Simulation summary

According to HSE06@PBE, thiogallate-type CdAl2S4 has a calculated minimum direct band gap of 4.019 eV. In experiments on it, the band gap is 4.2 eV (tetragonal, approximate). According to HSE06@PBE, B2NP (I-42d) has a calculated minimum direct band gap of 3.331 eV. According to PBE0@PBE, cubic BAs (F-43m) (biaxially strained by +2.4% in the (001) plane) has a calculated minimum direct band gap of 4.293 eV. Experiment gives unstrained BAs (F-43m) a smallest direct gap of 4.12 eV (298 K, ellipsometry). At the r²SCAN level, ordered AlP0.75Sb0.25 (R3m) (lattice parameters set to Al4P3As values) (remark: doubtful: the gap is so narrow that the bands may be crossed or inverted) shows a calculated minimum direct band gap of 1.193 eV. According to HSE, wurtzite BP (P63mc) (at 6 GPa) has a calculated minimum direct band gap of 3.640 eV. In experiments on BP (F-43m), the smallest direct gap is 4.25 eV (film, photo- and electroreflectance). According to HSE06@PBE, wurtzite SiC (biaxially strained by +4.5% in the (10-10) plane) has a calculated minimum direct band gap of 4.864 eV. Experiment gives unstrained SiC (cubic, F-43m) a smallest direct gap of 6.0 eV (300 K). According to revPBE, ZnTe (P = 3 GPa) has a calculated minimum direct band gap of 1.730 eV. Experimentally, ZnTe (F-43m) at ambient pressure has a band gap of 2.3 eV (bulk). According to HSE, KMgAs (P4/nmm) has a calculated minimum direct band gap of 2.069 eV. According to HSE06@PBE, fluorite-type SrCl2 (Fm-3m) (uniaxially strained by -4.5% along [111], zero transverse strain) has a calculated minimum direct band gap of 6.813 eV. In experiments on unstrained SrCl2 (Fm-3m), the band gap is 7.5 eV. At the HSE level, cubic Li2S (+1.5% shear deformation between [110] and [001]) shows a calculated minimum direct band gap of 5.431 eV. At the r²SCAN level, AgRhO2 (R-3m) shows a calculated minimum direct band gap of 0.361 eV. According to HSE06@PBE, Li3Sb (Fm-3m) has a calculated minimum direct band gap of 3.055 eV. As measured, Li3Sb (Fm-3m) has a smallest direct gap of 3.1 eV (film, optical). According to r2SCAN+rVV10, orthorhombic SiS2 (Ibam) (under uniaxial strain of +1.2% in the [100] direction) has a calculated minimum direct band gap of 3.425 eV. According to HSE06@PBE, CaS (Fm-3m) (lattice parameters set to SrS values) has a calculated minimum direct band gap of 4.297 eV. Measurements on unstrained CaS (Fm-3m) find a smallest direct gap of 5.3 eV. At the GGA-PBEsol level, ordered Mg0.5Zn0.5Se (R-3m) (biaxially strained by +1% in the (0001) plane) shows a calculated minimum direct band gap of 0.564 eV. According to GGA-PBEsol, CdPbS2 (P-4m2) (on the lattice of CdHgS2) has a calculated minimum direct band gap of 1.150 eV.